- hexagonal tungsten trioxide (P6/mmm): r²SCAN elastic constant C44 64.14 GPa, Poisson's ratio (Hill average) 0.242, longitudinal speed of sound in a polycrystal 7.456 km/s, transverse speed of sound in a polycrystal 4.352 km/s, elastic Debye temperature 583.2 K; vs measured: WO3 (phase not stated): Debye temperature 380 K (1 to 55 K, calorimetric, heat capacity)
- CoAl2Cu (P-6m2): PET-OMat-S (machine-learned potential) elastic constant C44 52.69 GPa, Poisson's ratio (Hill average) 0.302, longitudinal speed of sound in a polycrystal 5.978 km/s, transverse speed of sound in a polycrystal 3.185 km/s, elastic Debye temperature 450.7 K
- NbIr3 (Pm-3m), at 7.5 GPa: r²SCAN elastic constant C44 279.4 GPa, Poisson's ratio (Hill average) 0.245, longitudinal speed of sound in a polycrystal 5.994 km/s, transverse speed of sound in a polycrystal 3.483 km/s, elastic Debye temperature 470.1 K
- ZrHfCN (P4/mmm): SevenNet-l3i5 (machine-learned potential) elastic constant C44 129.6 GPa, Poisson's ratio (Hill average) 0.258, longitudinal speed of sound in a polycrystal 6.774 km/s, transverse speed of sound in a polycrystal 3.872 km/s, elastic Debye temperature 553.0 K
- Li6CS (P-6m2): SevenNet-l3i5 (machine-learned potential) elastic constant C44 16.66 GPa
- NbNO5 (P4/nmm): GGA-PBEsol elastic constant C44 46.56 GPa, Poisson's ratio (Hill average) 0.291, longitudinal speed of sound in a polycrystal 7.793 km/s, transverse speed of sound in a polycrystal 4.231 km/s, elastic Debye temperature 639.9 K
- CdSe (cadmium selenide) (P6_3/mmc): PET-OMAD-S (machine-learned potential) elastic constant C44 6.79 GPa
- NiAgCu2 (P-3m1): EAM (force field) elastic constant C44 26.74 GPa, Poisson's ratio (Hill average) 0.381, longitudinal speed of sound in a polycrystal 4.131 km/s, transverse speed of sound in a polycrystal 1.810 km/s, elastic Debye temperature 256.5 K
- γ-indium sulfide: PET-OMat-S+D3(BJ) (machine-learned potential) elastic constant C44 12.82 GPa, Poisson's ratio (Hill average) 0.272
- YAlN2 (P4/mmm), on the lattice of YScN2: SevenNet-0 (machine-learned potential) elastic constant C44 113.7 GPa
- rocksalt hafnium nitride: GGA-PBE elastic constant C44 125.9 GPa, Poisson's ratio (Hill average) 0.250, longitudinal speed of sound in a polycrystal 5.941 km/s, transverse speed of sound in a polycrystal 3.432 km/s, elastic Debye temperature 501.4 K; vs measured: C44 150 GPa (295 K, neutron scattering), Poisson's ratio 0.25 (cubic), Debye temperature 291 K (NaCl type, 298 K, diffraction, X-ray Debye-Waller factors)
- Pt (Fm-3m): GGA-PBE elastic constant C44 69.83 GPa, Poisson's ratio (Hill average) 0.391, longitudinal speed of sound in a polycrystal 3.994 km/s, transverse speed of sound in a polycrystal 1.689 km/s, elastic Debye temperature 227.2 K; vs measured: C44 77 GPa (extrapolated to 0 K), Poisson's ratio 0.39 (298 K), longitudinal speed of sound 4152 m/s (polycrystal), transverse speed of sound 1730 m/s (293 K), Debye temperature 240 K (calorimetric, low-temperature limit)